We ran PBEsol on La2PtAu in Amm2 and found that its DOS within ~0.2 eV of E_F is 0.814 states/eV per atom, its ⟨v_F⟩ is 4.602 10⁵ m/s, its Voigt–Reuss–Hill shear modulus is 17.56 GPa, its Hill Young's modulus E_H is 49.25 GPa, its Drude plasma energy ħω_p averaged over directions is 4.806 eV and its orientationally averaged ρλ figure of merit is 11.49 10⁻¹⁶ Ω m².
When MgLu2GeO6 in R3 (-1.2% biaxial strain in the (0001) plane) is calculated with PBEsol, the total (electronic + ionic) dielectric constant is 13.
When In4P2AsSb in #156 (pressurized to 4 GPa) is calculated with GFN1-xTB (tight binding), the softest optical mode frequency at q = 0 (negative if unstable) is -32.23 cm⁻¹.
We ran SCAN+rVV10 on Zn5SSe4 in #82 (remark: doubtful: it includes the strain energy of another functional's geometry) and found that its enthalpy of formation is -0.8 eV atom⁻¹.
In experiments on Sr2CuO3 (orthorhombic chain cuprate, Immm), a = 12.72, b = 3.904, c = 3.496 Å (powder X-ray diffraction, on the paper's own axes). When Sr2CuO3 in #71 (-2% [001] uniaxial strain) is calculated with r2SCAN, the lattice parameter a is 3.528 Å, the unit-cell parameter b is 3.958 Å, the unit-cell parameter c is 12.34 Å, the ρ is 5.530 g/cm3, the avg. NN distance r_NN is 2.100 Å and the shortest Cu–X distance (X in the first shell) is 1.909 Å.
When InAl2P2As in #156 is calculated with PBEsol, the theoretical direct band gap is 1.583 eV.
We ran PBEsol on CsYS2 in #166 and found that its total (electronic + ionic) dielectric constant is 13.
We ran rVV10 on SrBi2S4 in #166 and found that its bulk modulus K is 41 GPa.
When Zr3Pt in #223 is calculated with EAM (force field), the polycrystalline longitudinal sound velocity is 3.895 km s⁻¹, the transverse wave speed c_T in a polycrystalline solid is 1.397 km s⁻¹ and the Θ_D (elastic) is 169.8 K.
We ran r2SCAN+D4 on Ga3AlPSb3 in #8 ((010) biaxial strain, ε = -2%) and found that its volume per atom is 26 Å³ per atom.
We ran PBEsol on CaCo2BP in #107 and found that its elastic stiffness coefficient c33 is 86.76 GPa, its elastic stiffness coefficient c44 is 82.29 GPa, its Drude plasma energy ħω_p averaged over directions is 3.627 eV, its in-plane Drude plasma frequency is 3.272 eV, its ħω_p,c is 4.249 eV and its orientationally averaged ρλ figure of merit is 16.65 10⁻¹⁶ Ω m².
When ZrWCoSi2 in #119 is calculated with BEEF-vdW, the volume per atom is 15 Å³ per atom.